Simulation summary

When rhombohedral SrHfO3 (R3m, no. 160) (in the SrTiO3 lattice) is calculated with GW (G0W0@PBE), the computed lowest direct bandgap is 5.766 eV. When SrHfO3 (Pnma) is measured, the band gap is 6.1 eV (film, spectroscopic ellipsometry).